compound	symmetry	system	theory	remark	theoretical band gap [eV]	experimental value
AlInCu2O4	#164	(11-20)-oriented surface, slab thickness = 7.7 Å	HSE06	-	1.54	-
Zn4SSe2Te	#156	(11-20)-oriented surface, slab thickness = 4.0 Å	HSE06@PBE	-	3.80	-
SnGeSi	#8	(010)-oriented surface, film thickness: 4.2 Å, termination: H	HSEsol	-	2.56	-
SnSSe	#109	-	r2SCAN	-	0.87	SnSSe (alloy, P-3m1): band gap 1.59 eV (nanostructure, diffuse reflectance)
Ni4InSb	P-6m2	(11-20) surface, 6.3 Å film	vdW-DF-cx	-	0.00	-
NaSbO2	C2/c	(001) surface, 4.4 Å film	HSE06@PBE	-	3.67	-
VSb2	I4/mcm	(101) surface, 6.3 Å film	PBEsol	-	0.00	-
LaAgW2O8	C2/m	-	PBE0	-	5.13	-
Ti2YS4I	#123	(101)-oriented surface, slab thickness = 4.1 Å	PBEsol	-	0.00	-
tetragonal bismuth oxychloride	-	nanosheet, number of layers: 2	PBE+D3(BJ)	-	2.70	BiOCl (P4/nmm): band gap 3.21 eV (undoped)
GaIn4Sb2As3	#8	-	rSCAN	doubtful: so small a gap may close between the k-points	0.05	-
rock-salt GaN	Fm-3m	-	HSE06@PBE	-	1.64	GaN (P63mc): band gap 3.42 eV (direct)
khatyrkite (CuAl2)	-	(101)-oriented surface, slab thickness = 9.4 Å	PBE	-	0.00	bulk CuAl2 (CuAl2 type, I4/mcm): band gap 0 eV (a metal, no gap)
ZrHf3Se8	#10	-	PBE+D3(BJ)	-	0.18	-
CdI2-type hafnium diselenide	-	nanosheet, number of layers: 3	HSE06@PBE	-	1.15	bulk HfSe2 (P-3m1): band gap 1.1 eV
AlGaIn2N4	#156	(11-20)-oriented surface, slab thickness = 5.1 Å	HSE06@PBE	-	1.55	-